AcVO3 (I4/mcm) was studied in DFT-HSE06, where its largest atomic moment equals 1.47 μB, its magnetisation equals 0.00 T and its lead of parallel spins over the best other order equals -21 meV per magnetic atom. Within r²SCAN+U+rVV10, nickel chromate (NiCrO₄) (R3̄, rhombohedral) is found to have a largest atomic moment of 1.63 μB, a magnetisation of 0.00 T and a lead of parallel spins over the best other order of -53 meV per magnetic atom. Within r²SCAN+U, V3O5 (P-1) is found to have a largest atomic moment of 1.53 μB, a magnetisation of 0.71 T and a lead of parallel spins over the best other order of 10 meV per magnetic atom. In the lab, V3O5 (P2/c) shows an ordered moment of 0.67 μB (for V, 1.5 K, neutron powder diffraction). TiNb₁₂Se₂₅ (Pm, monoclinic) was studied in r²SCAN+rVV10 (remark: the magnetic order is undecided), where its largest atomic moment equals 0.68 μB, its magnetisation equals 0.09 T, its size of the spin polarisation at Fermi level equals 33 % and its lead of parallel spins over the best other order equals -1 meV per magnetic atom. La₅Ti₂O₁₂ (C2/m, monoclinic) was studied in DFT-r2SCAN (remark: the magnetic order is undecided), where its largest atomic moment equals 0.11 μB, its magnetisation equals 0.04 T, its size of the spin polarisation at Fermi level equals 92 % and its lead of parallel spins over the best other order equals 3 meV per magnetic atom. iron(III) oxide (Fe₂O₃) (Pbca, orthorhombic) was studied in DFT-r2SCAN, where its largest atomic moment equals 3.72 μB, its magnetisation equals 0.00 T and its lead of parallel spins over the best other order equals -371 meV per magnetic atom. In experiments on Fe2O3 (hematite, R-3c), the ordered moment is 4.9 μB (for Fe, bulk). In experiments on Fe2O3 (γ), the saturation magnetisation is 0.52 T (298 K). Within DFT-r2SCAN, Ca₇PbNb₈F₄₈ (R3m, rhombohedral) (remark: the magnetic order is undecided) is found to have a largest atomic moment of 0.49 μB, a magnetisation of 0.08 T and a lead of parallel spins over the best other order of 0.0 meV per magnetic atom. Within DFT-r2SCAN, CoTe₃ (P2₁/c, monoclinic) is found to have a largest atomic moment of 0.73 μB, a magnetisation of 0.05 T, a size of the spin polarisation at Fermi level of 36 % and a lead of parallel spins over the best other order of 8 meV per magnetic atom. Within r²SCAN+rVV10, MnMo₁₇S₃₆ (Amm2, orthorhombic) (remark: the magnetic order is undecided) is found to have a largest atomic moment of 1.89 μB, a magnetisation of 0.01 T and a lead of parallel spins over the best other order of 0.0 meV per magnetic atom. Ti₆InGa (Pm3̄, cubic) was studied in DFT-r2SCAN, where its largest atomic moment equals 0.62 μB, its magnetisation equals 0.00 T, its size of the spin polarisation at Fermi level equals 0.00 % and its lead of parallel spins over the best other order equals -12 meV per magnetic atom. V₁₀S₂₁ (P1̄, triclinic) was studied in r²SCAN+rVV10 (remark: the magnetic order is undecided), where its largest atomic moment equals 1.82 μB, its magnetisation equals 0.32 T, its size of the spin polarisation at Fermi level equals 100 % and its lead of parallel spins over the best other order equals 0.0 meV per magnetic atom. Within DFT-r2SCAN, YPaSb₂ (P4/nmm, tetragonal) (remark: the magnetic order is undecided) is found to have a largest atomic moment of 1.09 μB, a magnetisation of 0.00 T, a size of the spin polarisation at Fermi level of 0.00 % and a lead of parallel spins over the best other order of -4 meV per magnetic atom. Within DFT-r2SCAN, Fe2VSi (P42/mmc) is found to have a largest atomic moment of 2.51 μB, a magnetisation of 1.06 T, a size of the spin polarisation at Fermi level of 8 % and a lead of parallel spins over the best other order of 140 meV per magnetic atom. Within DFT-HSE06, Ca₈PbCu₇F₃₂ (Cmmm, orthorhombic) (remark: the magnetic order is undecided) is found to have a largest atomic moment of 0.82 μB, a magnetisation of 0.02 T and a lead of parallel spins over the best other order of 0.0 meV per magnetic atom. Within r²SCAN+rVV10, Ce₄Bi₂O (I4/mmm, tetragonal) (remark: the magnetic order is undecided) is found to have a largest atomic moment of 1.30 μB, a magnetisation of 0.43 T, a size of the spin polarisation at Fermi level of 61 % and a lead of parallel spins over the best other order of -17 meV per magnetic atom. Within DFT-r2SCAN, Na8GdGa6Ge5O24(CH4)(BH4) (P2) (remark: the magnetic order is undecided) is found to have a largest atomic moment of 6.79 μB, a magnetisation of 0.10 T and a lead of parallel spins over the best other order of 0.0 meV per magnetic atom. HfCoPt6 (Fm-3m) was studied in DFT-r2SCAN (remark: the magnetic order is undecided), where its largest atomic moment equals 2.48 μB, its magnetisation equals 0.00 T, its size of the spin polarisation at Fermi level equals 0.00 % and its lead of parallel spins over the best other order equals -3 meV per magnetic atom. zircon-type gadolinium chromate(V) was studied in DFT-r2SCAN (remark: the magnetic order is undecided), where its largest atomic moment equals 6.89 μB, its magnetisation equals 0.14 T and its lead of parallel spins over the best other order equals 0.0 meV per magnetic atom. Experimentally, GdCrO4 (I41/amd) has an ordered moment of 6.8 μB (for Gd, 2 K, neutron powder diffraction) and a saturation moment per atom of 1.312 μB (powder, 4 K, SQUID magnetometry at 9 T). Mg₇Ni₄V₄O₁₇ (P1, triclinic) was studied in DFT-HSE06, where its largest atomic moment equals 1.70 μB, its magnetisation equals 0.15 T and its lead of parallel spins over the best other order equals -203 meV per magnetic atom. Within r²SCAN+U, FeHf(BO3)2 (P-1) (remark: the magnetic order is undecided) is found to have a largest atomic moment of 3.52 μB, a magnetisation of 0.00 T and a lead of parallel spins over the best other order of 0.0 meV per magnetic atom. Within r²SCAN+rVV10, GdAg₁₄Cd₆InSn₆Te₁₄Se₁₄ (P1, triclinic) (remark: the magnetic order is undecided) is found to have a largest atomic moment of 6.97 μB, a magnetisation of 0.05 T and a lead of parallel spins over the best other order of 0.0 meV per magnetic atom. AuHf₃₀SnC₁₅TeBr₂₈ (Cm, monoclinic) was studied in DFT-r2SCAN, where its largest atomic moment equals 0.14 μB, its magnetisation equals 0.01 T and its size of the spin polarisation at Fermi level equals 25 %. Within DFT-r2SCAN, Mn₂AuTe₆ (P2₁/c, monoclinic) is found to have a largest atomic moment of 4.31 μB, a magnetisation of 0.00 T, a size of the spin polarisation at Fermi level of 4 % and a lead of parallel spins over the best other order of -33 meV per magnetic atom. Within DFT-r2SCAN, Mg₃Ti₄ReN₈ (R3̄m, rhombohedral) is found to have a largest atomic moment of 0.55 μB, a magnetisation of 0.06 T, a size of the spin polarisation at Fermi level of 19 % and a lead of parallel spins over the best other order of 4 meV per magnetic atom.